Calculated properties

r²SCAN+SOC run on rhombohedral Au₂Sn₃ (space group R3̄c, rhombohedral), (101̄1) slab, 5.9 Å thick finished: calculated band gap = 0.00 eV
HSE06+D3 run on monoclinic ZrSSe (space group P2/m, monoclinic), two-dimensional (2D) nanosheet, N = 4 layers finished: calculated band gap = 1.20 eV [measured: bulk ZrSSe (alloy, P-3m1): band gap = 1.32 eV (optical absorption)]
DFT-PBEsol run on cubic Ca₂Rh₆B (space group Fm3̄m, cubic), (111) slab, 9.3 Å thick finished: calculated band gap = 0.00 eV
DFT-HSE06 run on monoclinic MgLa₂Pt₂Al₃ (space group Cm, monoclinic), (010) slab, 10.8 Å thick finished: calculated band gap = 0.00 eV
DFT-r2SCAN run on orthorhombic TiMoAl₂ (space group Imm2, orthorhombic), (010) slab, 10.5 Å thick finished: calculated band gap = 0.00 eV
DFT-HSE06 run on FeCo2Ni2 (space group I4mm), (110) surface, 3.5 Å film finished: calculated band gap = 0.00 eV
DFT-HSE06 run on monoclinic FePd₆Zn₅ (space group C2/m, monoclinic) finished: calculated band gap = 0.00 eV
DFT-HSE06 run on hexagonal Hf₂CrB₆ (space group P6/mmm, hexagonal), (101̄0) slab, 13.8 Å thick finished: calculated band gap = 0.00 eV
HISS run on BaPdTe, (110) film, about 11 Å thick (on the ordered crystal's own axes), with Ca for the outermost Ba finished: calculated band gap = 1.37 eV
SCAN run on SiGe2N4 (space group P21/m), (010) surface, 4.5 Å film finished: calculated band gap = 0.71 eV
DFT-HSE06 run on trigonal Mg₃IrCu₂ (space group P3̄m1, trigonal) finished: calculated band gap = 0.00 eV
DFT (LDA) run on BSe (space group R-3m), sheet, 4 layers finished: calculated band gap = 1.89 eV
MS0 run on Y2Se3 (space group R-3c) finished: calculated band gap = 2.53 eV
DFT-HSE06 run on monoclinic Sc₄AgAuHgAl (space group C2/m, monoclinic) finished: calculated band gap = 0.00 eV
LDA (VWN) run on CoSbS3 (space group C2/m), sheet, 2 layers finished: calculated band gap = 0.15 eV
DFT-r2SCAN run on rhombohedral CsOsF₆ (space group R3̄m, rhombohedral) finished: calculated band gap = 2.10 eV